Calculated properties

derived from displacements and Berry phases for the dielectric response (r2SCAN+U) predicts that Li4Fe2Si3O10 (space group C2/c) has a mean polar phonon frequency of 171 1/cm.
r²SCAN gives LaMg3Rh (space group P21/m) a magnetic moment per atom of 0.0 Bohr magnetons per atom.
the Boltzmann equation for a metal (on r2SCAN's electron-phonon coupling, with PBEsol's spin-orbit correction) predicts that AlB2-type ThSi2 has a r2SCAN electron mean free path at 300 K, including any spin-orbit correction of 8.8 nm, an intrinsic (phonon-limited) resistivity ρ at 300 K of 16.20 uOhm cm, a line resistivity at 8 nm linewidth and 300 K (square cross-section, r2SCAN with any spin-orbit coupling correction) of 26.1 uOhm cm, an electron Drude lifetime τD at T = 300 K from r2SCAN, with spin–orbit correction if any of 10.4 fs, a maximum-to-minimum directional resistivity ratio from r2SCAN with any spin-orbit coupling correction of 1.81 and an electrical resistivity due to phonon scattering at 300 K in the direction of highest conductivity (r²SCAN plus any spin-orbit coupling correction) of 13.79 uOhm cm.
HSE06 gives ZnSc2Se4 (space group Fd-3m) a computed band gap of 1.0 eV. Experimentally, it has a band gap of 1.35 eV (powder, diffuse reflectance).
r²SCAN predicts that Y6FeSi2S14 (space group P3) has a ΔEf of -1.8 eV per atom.
HSE06 with spin-orbit coupling where it matters, at 300 K gives SrZn2O3 (space group Immm) a conduction-band DOS effective mass from HSE06 of 0.31 mₑ.
r2SCAN+U gives PtCrSbO6 (space group P21) a shear modulus of 111 GPa and a Young's modulus E of 285 GPa.
r2SCAN+rVV10 predicts that KAgSe(0 0 1) (space group P4/nmm) has a surface energy of 0.2 J/m2.
r2SCAN+rVV10, with independent particles gives Nd3AsSe2 (space group Immm) (gap: HSE06, wavelength: 193, period: 40, width: 12, height: 150) a film RI at 193 nm of 2.08 and a thin-film extinction coefficient (k) at λ = 193 nm of 2.02.
r²SCAN gives NiSc7Br12 (space group R-3) (remark: the magnetic order is undecided) a magnetic moment per atom of 0.1 Bohr magnetons per atom.
r²SCAN predicts that SbB3O6 (space group C2) has an atomic volume of 11 Å³/atom.
r2SCAN+rVV10 gives Ba3Ag2Au3 (space group P-62m) an atomic volume of 31 Å³/atom.
r²SCAN predicts that Sc3GaS6 (space group R3) has a shear modulus of 31 GPa and a Young's modulus E of 84 GPa.
r²SCAN predicts that LaSiBO5 stillwellite (space group P31) has an atomic volume of 12 Å³/atom. Experimentally, it has a volume of 11.33 Å³/atom (diffraction).
r²SCAN predicts that Mg2NbN3 (space group P21/c) (temperature: 300) has a κph ∥ c (300 K, BTE, r2SCAN) of 6.89 W/mK.
Boltzmann equation in the hybrid HSE06 gives Sc2(CN2)3 (space group R-3c) a relative weight of the Wigner coherence term in κ_lat at 300 K (BTE with the HSE06 hybrid functional) of 9.55 %, a ratio of largest to smallest principal lattice thermal conductivity at 300 K from the phonon Boltzmann equation at the HSE06 level of 1.48, a lattice contribution to the thermal conductivity at 300 K, minimized over direction (Boltzmann equation, HSE06 hybrid functional) of 4.91 W/mK, a mean ratio of phonon linewidth to phonon frequency at 300 K from the Boltzmann equation with HSE06 force constants of 2.09 %, an orientationally averaged κph at T = 300 K from the BTE with HSE06 force constants of 5.69 W/mK and a κl,avg (HSE06, T = 300 K, grain size 20 nm) of 3 W/mK.
r2SCAN+rVV10 predicts that the (001) surface of Cs4O (space group I41/amd) has a surface energy of 0.1 J/m2.
r2SCAN+rVV10 gives Ga3SiCN3 (space group Pm) a ΔEf of -0.6 eV per atom.
a photodiode's simulation (drift-diffusion, with HSE06's gap and AMSET on r2SCAN's bands) predicts that rhombohedral Al4C3 (remark: for evenly absorbed light, since the calculation absorbs none) has a photodiode cut-off frequency of 2.23 GHz and a photodiode saturation current density of 560.6 A/cm².
a model fitted to full electron-phonon transport (PBEsol, on bands fitted to HSE06's) gives CuGa3P2Se2 (space group Fmm2) (carriers: electrons) an optimal orientation-averaged n-type S²σ from a model fitted to full e-ph matrix elements of 11 μW/(cm K²).
r²SCAN gives YCoCu (space group Imma) a magnetic moment per atom of 0.0 Bohr magnetons per atom.
r²SCAN predicts that In5Se5Br (space group Pmn21) has a theoretical density of 5.75 g/cm3, an energy relative to the most stable decomposition products of 25 meV atom⁻¹ and a cohesive energy of the solid of 3.06 eV per atom.
HSE06 gives FeTiTe (space group F-43m) (temperature: 300) a κL along the highest-κL direction (BTE, HSE06, 300 K) of 27.51 W/mK, a direction-averaged LTC in the isotopically pure limit at 300 K (phonon BTE at the HSE06 level) of 29.32 W/mK, a 4ph share of the total scattering rate of heat-carrying phonons at 300 K (HSE06 phonon BTE) of 2.5 %, a phonon mean free path at 50% cumulative lattice thermal conductivity at 300 K (BTE, HSE06) of 69.5 nm, an a-axis lattice thermal conductivity at 300 K (BTE, HSE06) of 27.51 W/mK and a phononic thermal conductivity κph parallel to the crystallographic b axis at 300 K from the BTE at the HSE06 level of 27.51 W/mK.
r2SCAN+U predicts that LiNiNbO4 (space group P4322) has a compression modulus of 123 GPa.